Computed values

We ran WC on a sheet of Sb2SeTe2 (+1% biaxial strain in its plane) (remark: doubtful) and found that its ionization potential is 4.95 eV.
We ran PBE on TiTaSiGe (Pmmm) (+1% uniaxial strain along [100]) and found that its longest distance from Ge to its first shell of neighbours is 3.023 Å and its mean transverse strain is -0.343 %.
We ran vdW-DF-cx on B1 hafnium nitride (remark: without LO-TO splitting) and found that its top optical phonon is 506 cm⁻¹.
We ran PBEsol on a two-dimensional (2D) nanosheet of TiPBr (uniaxial ΔL/L$_0$ = -1.5% along the in-plane direction orthogonal to a shortest lattice vector) and found that its lattice constant a is 3.506 Å, its lattice constant b is 4.742 Å, its mean distance to the nearest neighbour is 2.444 Å, its height between the outermost atoms is 5.485 Å, its shortest distance from P to its first shell of neighbours is 2.371 Å and its longest distance from P to its first shell of neighbours is 2.445 Å.
We ran SevenNet-l3i5 (machine-learned potential) on Zr$_4$HfO$_{10}$ (#166) (at a pressure of 6 GPa) and found that its volume is 11.0 Å³ per atom.
When TaCuAgPt (#47) is calculated with PET-OMat-S (machine-learned potential) (remark: without LO-TO splitting), the top optical phonon is 181 cm⁻¹.
We ran MACE-MPA-0 (machine-learned potential) on Pt$_2$PAsSe$_6$ (#8) (remark: doubtful: it includes the strain energy of another functional's geometry) and found that its energy of formation is -0.16 eV per atom.
We ran r2SCAN on K2SeBr6 (Fm-3m) (+1% uniaxial strain along [110]) and found that its density is 3.646 g/cm³, its mean distance to the nearest neighbour is 2.829 Å, its shortest distance from K to its first shell of neighbours is 3.705 Å, its longest distance from K to its first shell of neighbours is 3.746 Å and its mean transverse strain is -0.274 %.
When copper gallium oxide (#156) is calculated with SevenNet-0 (machine-learned potential) (remark: without LO-TO splitting), the top optical phonon is 564 cm⁻¹. As measured, CuGaO2 (rhombohedral delafossite, R-3m) has a highest zone-centre phonon of 729 cm⁻¹ (Raman spectroscopy).
We ran MACE-MPA-0 (machine-learned potential) on magnesium telluride (#181) and found that its lowest optical phonon at the zone centre (negative if imaginary) is 34.67 cm⁻¹.
We ran PBEsol on famatinite AlGa$_3$As$_4$ (+1.5% (100) biaxial strain, out-of-plane dimension fixed) and found that its computed smallest direct gap is 0.479 eV. When Ga0.75Al0.25As (alloy, F-43m) is measured, the band gap is 1.81 eV (film, 300 K, direct, reflectivity).
When a two-dimensional (2D) nanosheet of Ga$_2$AlIn$_3$Se$_6$ is calculated with rVV10, the hole mass (harmonic mean over directions) is 2.344 m_e.
When B2 NiGa (Pm-3m) is calculated with PBEsol, the volume is 11.9 Å³ per atom. When it is measured, the volume is 12.09 Å³/atom (diffraction).
We ran PW91 on L21 GaCoFe$_2$ and found that its density of states within about 0.2 eV of the Fermi level is 1.079 states/eV per atom, its mean Fermi velocity is 2.942 10⁵ m/s, its spin polarisation near the Fermi level is -63.30 % and its largest spin moment on one atom is 2.308 μB.
When In$_4$PAs$_3$ (#65) is calculated with GFN1-xTB (tight binding), the lowest optical phonon at the zone centre (negative if imaginary) is -36.26 cm⁻¹.
When Co$_2$Mn$_2$N (#65) is calculated with PBE, the net moment is 1.35 μB per atom.
We ran r2SCAN on Al$_3$NAs$_2$ (#119) and found that its elastic Debye temperature is 488.0 K.
We ran PBE on titanium (#229) and found that its density of states within about 0.2 eV of the Fermi level is 2.314 states/eV per atom and its mean Fermi velocity is 2.961 10⁵ m/s.
When KAgBr2 (P-3m1) is calculated with r2SCAN, the energy of formation is -1.27 eV per atom.
When Fe$_4$NiMgO$_8$ (#160) ((0001)-plane biaxial strain: -2.4%) is calculated with BLYP (remark: not the ground state), the density of states within about 0.4 eV of the Fermi level is 0.980 states/eV per atom, the spin polarisation near the Fermi level is -3.96 % and the largest spin moment on one atom is 3.696 μB.
We ran r2SCAN on Al$_{12}$CuAgIr$_2$ (#156) (at a pressure of 5 GPa) and found that its change in volume is -4.130 %.
When niobium is calculated with PBE, the volume is 18.0 Å³ per atom. In the lab, it shows a volume of 18.56 Å³/atom (diffraction).
We ran GLLB-SC on B$_6$N$_5$P (#146) (-3.6% (0001) biaxial strain, out-of-plane dimension fixed) and found that its hole mass (harmonic mean over directions) is 0.774 m_e.
We ran rev-vdW-DF2 on AlBP$_2$ (#12) (at a pressure of 4 GPa) and found that its longest distance from B to its first shell of neighbours is 2.166 Å and its change in volume is -3.610 %.